First-principles data

Crystal, Space group, Case, Theory, Remark, Result, experimental value
SrCa2C3O, Pnma, -, r2SCAN meta-GGA, -, density ρ 3.34 g/cm3; energy relative to competing phases 89 meV/atom; crystal binding energy relative to isolated atoms 5.51 eV/atom, -
AlCu₅O₃S, P1, -, r2SCAN+rVV10, -, magnetic moment 0.0 μ_B/atom, -
ScRh3O6, C2/m, -, r2SCAN meta-GGA, -, computed energy band gap 1.7 eV, -
B₁₆Co₇Sc₁₁Ti, P6/mmm, -, r2SCAN meta-GGA, -, bulk elastic modulus 166 GPa, -
Fe₄O₅, Cmcm, -, r2SCAN+U, -, magnetic moment 0.0 μ_B/atom, -
NTi₃Zn, Cmcm, (001) surface, r2SCAN meta-GGA, -, surface energy σ 2.1 J/m², -
CuMnO₄Y, P2/m, -, r2SCAN+U, -, density ρ 5.24 g/cm3; energy relative to competing phases 54 meV/atom, -
AlCd₂CuSe₄, I4̄2m, -, r2SCAN meta-GGA, -, bulk elastic modulus 60 GPa, -
Co₂NbSi, Cmc2₁, -, r2SCAN meta-GGA, the magnetic order is undecided, magnetic moment 0.5 μ_B/atom, -
FOV, P1̄, -, r2SCAN+U, the magnetic order is undecided, max. atomic moment 1.54 μB; magnetisation μ0M 0.00 T; energy change from FM to the most stable non-FM ordering -48.6 meV per magnetic atom, -
GaO₄V₂, Cm, -, r2SCAN+U, -, density ρ 5.33 g/cm3; energy relative to competing phases -47 meV/atom, -
LuMnMoO₄, Imma, -, r2SCAN+U, -, magnetic moment 0.0 μ_B/atom, -
O₂SbTi, Cmc2₁, -, r2SCAN+U, -, enthalpy of formation -2.4 eV/atom, -
La₂NbO₅, C2/m, -, r2SCAN meta-GGA, -, density ρ 6.00 g/cm3; energy relative to competing phases 25 meV/atom; crystal binding energy relative to isolated atoms 7.01 eV/atom, -
In2N, P-3m1, -, r2SCAN meta-GGA, -, enthalpy of formation 0.2 eV/atom, -
Ga₂N₃Si, C2/m, -, r2SCAN meta-GGA, -, density ρ 4.96 g/cm3; energy relative to competing phases 129 meV/atom; crystal binding energy relative to isolated atoms 4.85 eV/atom, -
KLaAg6Sc3SbO12, P312, (11-20) surface, r2SCAN meta-GGA, -, surface energy σ 0.7 J/m², -
F₃NY₂, P2/c, -, r2SCAN meta-GGA, -, enthalpy of formation -3.6 eV/atom, -
La3Co2C3, Cm, -, r2SCAN meta-GGA, -, density ρ 6.59 g/cm3; energy relative to competing phases 108 meV/atom; crystal binding energy relative to isolated atoms 5.65 eV/atom; total density of states (TDOS) at EF 0.51 per eV per atom, -
La2VN3, Immm, "double counting: fixed, bands: pbesol, kelvin: 600", "PBEsol+DMFT at 600 K with a fixed double counting, paramagnetic", -, band gap of the paramagnetic state from DMFT 0.0 eV; DMFT mass enhancement 1/Z 1.27; DMFT Sommerfeld coefficient per mole of formula units 5.5 mJ/(mol K²); largest screened local moment along one axis from paramagnetic DMFT 0.19 μB; largest DMFT instantaneous local moment m_inst along the spin quantisation axis 1.67 μB, -
RhS₃V, P2/m, -, r2SCAN+rVV10, -, average volume per atom 17 Å^3/atom, -
FeCr2TiTe6, P-31m, -, r2SCAN meta-GGA, the magnetic order is undecided, max. atomic moment 3.33 μB; magnetisation μ0M 0.10 T; unsigned degree of spin polarisation at EF 71 %; energy change from FM to the most stable non-FM ordering -31 meV per magnetic atom, -
AsMg₂N₃, Cmc2₁, (100) surface, r2SCAN meta-GGA, -, ionisation energy 4.5 eV, -
F₆GeRb₂, P4/mmm, -, r2SCAN meta-GGA, -, average volume per atom 17 Å^3/atom, F6GeRb2 (P63mc): volume 16.35 Å³/atom (diffraction)
Bi₂IrO₇, Imma, -, r2SCAN+rVV10, -, enthalpy of formation -0.8 eV/atom, -
CrTaTi, Imma, -, r2SCAN meta-GGA, -, max. atomic moment 1.55 μB; magnetisation μ0M 0.00 T; unsigned degree of spin polarisation at EF 0.00 %; energy change from FM to the most stable non-FM ordering -40.1 meV per magnetic atom, -
Hg₄PoTe₃, P4̄3m, -, r2SCAN+rVV10, -, bulk elastic modulus 32 GPa, -
BaCa₂O₃, P3, -, r2SCAN meta-GGA, -, enthalpy of formation -3.0 eV/atom, -
KFeO2, Pbca, -, r2SCAN meta-GGA, -, bulk elastic modulus 58 GPa, -
Ba₃Ir₂O₁₂Sc₂, Pn3̄m, -, r2SCAN meta-GGA, -, enthalpy of formation -2.4 eV/atom, -
Sc2CdGa, Fm-3m, -, r2SCAN meta-GGA, -, bulk elastic modulus 80 GPa, -
MgMn₂P₄Rh₂, Cmcm, -, r2SCAN+rVV10, -, max. atomic moment 3.71 μB; magnetisation μ0M 0.00 T; unsigned degree of spin polarisation at EF 0.00 %; energy change from FM to the most stable non-FM ordering -9 meV per magnetic atom, -